Computed values

Q: What does GGA-PBEsol give for the Nb$_{2}$SC MAX phase(11$\bar{2}$0) surface (4.9 Å thin film)?
A: The WF is 3.96 eV.

Q: What does GGA-PBE give for an isolated sheet of niobium diselenide [P6$_{3}$/mmc] (3 monolayers)?
A: The WF is 5.05 eV.

Q: What does GGA-PBE give for the manganese ditelluride(001) surface [Pa$\bar{3}$] (10.1 Å thin film)?
A: The WF is 4.65 eV.

Task: estimate the GGA-PBE result for a (0001) surface slab of silver (t ≈ 7 Å, outermost Ag atoms replaced with Au).
Answer: WF 5.00 eV

Q: What does GGA-PBE give for the CsCl-type RuTi(110) surface (12.9 Å thin film)?
A: The WF is 4.46 eV.

Task: estimate the PW91 result for a sheet of NbWTe4.
Answer: WF 4.90 eV

When the (111) surface of Fe (Im-3m) is measured, the work function is 4.81 eV ((111) face).
Task: estimate the GGA-PBE result for the bcc iron(111) surface (8.2 Å thin film).
Answer: WF 3.86 eV

Q: What does DFT-LDA give for an isolated sheet of WMoTe$_{4}$ [Pmn2$_{1}$] (2 monolayers)?
A: The WF is 3.99 eV.

Task: estimate the DFT-LDA result for the TaWMo(010) surface [Fmm2] (11.5 Å thin film).
Answer: WF 4.52 eV

Q: What does GGA-PBEsol give for the nickel monoboride(001) surface [Cmcm] (5.9 Å thin film)?
A: The WF is 5.27 eV.

In experiments on MoC (phase not stated), the work function is 3.8 eV.
Q: What does GGA-PBE give for the molybdenum monocarbide(10$\bar{1}$0) surface [P6$_{3}$/mmc] (7.6 Å thin film)?
A: The WF is 4.52 eV.

Task: estimate the GGA-PBEsol result for a neutral tellurium-on-bismuth antisite defect (Te$_{\mathrm{Bi}}$) in a sheet of BiSbTe$_{3}$ (supercell of 20 atoms) (remark: doubtful).
Answer: WF 4.67 eV

Task: estimate the GGA-PBEsol result for the PdNi(11$\bar{2}$0) surface [R$\bar{3}$m] (8.1 Å thin film).
Answer: WF 4.50 eV

Q: What does rVV10 give for the TiVSi$_{4}$(010) surface [Amm2] (3.5 Å thin film)?
A: The WF is 4.65 eV.

In experiments on RuO2 (P42/mnm), the work function is 4.95 eV (uniformly oxidised above 600 C).
Task: estimate the r²SCAN result for the rutile ruthenium dioxide(100) surface (4.5 Å thin film).
Answer: WF 5.53 eV

Task: estimate the GGA-PBEsol result for the (100) surface of BaSrRuO4 [I4mm] (3.9 Å film).
Answer: WF 2.63 eV

Task: estimate the GGA-PBE result for the molybdenum diphosphide(100) surface [C2/m] (11.1 Å thin film).
Answer: WF 4.56 eV

Task: estimate the r²SCAN result for the TiAu$_{4}$(110) surface [I4/m] (4.5 Å thin film).
Answer: WF 4.70 eV

Task: estimate the r²SCAN result for a (100) surface slab of ZrTiSi$_{2}$ (film thickness ~8 Å, plane indexed on the ordered lattice, Ta replacing the outermost Ti atoms).
Answer: WF 3.86 eV

Task: estimate the GGA-PBEsol result for the (100) surface of SnSi [Pmma] (6.4 Å film, hydrogen-capped).
Answer: WF 4.02 eV

Task: estimate the GGA-PBE result for a sheet of ZrTiSn2Se8 [P2/m] (2 layers).
Answer: WF 5.65 eV

Q: What does r²SCAN give for the (11-20) surface of NiFe [R-3m] (5.0 Å film)?
A: The WF is 4.27 eV.

In experiments on the (110) surface of NiAl (Pm-3m), the work function is 4.8 eV (single crystal, (110) face).
Task: estimate the GGA-PBE result for the CsCl-type nickel monoaluminide(110) surface (8.2 Å thin film).
Answer: WF 4.77 eV

Task: estimate the DFT-LDA result for the (110) surface of TaMnIrAl [F-43m] (4.3 Å film) (remark: doubtful).
Answer: WF 4.85 eV